Simulation summary

bixbyite Gd<sub>2</sub>O<sub>3</sub> | DFT (r2SCAN) | spin moment of Gd: 6.86 μB
GdFeO3 in Pnma | PBE+U | energy of formation: -2.74 eV per atom [expt.: formation enthalpy = -1370 kJ/mol (compiled experimental thermochemistry)]
CdTe | DFT (r2SCAN) | lattice constant a: 6.554 Å [expt.: a = 6.477 Å (sphalerite, 298 K)]
hercynite (FeAl<sub>2</sub>O<sub>4</sub>) | optB86b-vdW | bulk modulus: 194 GPa [expt.: bulk modulus = 210.3 GPa (single crystal, MHz ultrasonics)]
orthorhombic Pd<sub>2</sub>Al in Pnma, orthorhombic | r2SCAN+D4 | energy of formation: -0.84 eV per atom
cubic AlP | revPBE | lattice constant a: 5.535 Å [expt.: a = 5.42 Å (zinc blende)]
KYbSiS4 in P21, on the r2SCAN structure | PBE0 | calculated band gap: 2.81 eV [expt.: KYbSiS4 (monoclinic): band gap = 2.34 eV (single crystal)]
AlN | rVV10 | lattice constant a: 3.137 Å | lattice constant c: 5.041 Å [expt.: a = 3.11, c = 4.98 Å (2H)]
hexagonal DyCuGe in P6<sub>3</sub>mc, hexagonal | vdW-DF-cx | volume: 18.2 Å³ per atom
2H-WSe<sub>2</sub> in P6<sub>3</sub>/mmc, hexagonal | HSEsol (remark: without LO-TO splitting) | top optical phonon: 324 cm⁻¹ [expt.: highest zone-centre phonon = 310 cm⁻¹ (resonant Raman scattering)]
orthorhombic KNb<sub>3</sub>O<sub>8</sub> in Cmcm, orthorhombic | revPBE+D3 (remark: the highest of several in any direction) | LO phonon at Γ: 980 cm⁻¹
Er2CdS4 in Fd-3m | BLYP | energy of formation: -1.78 eV per atom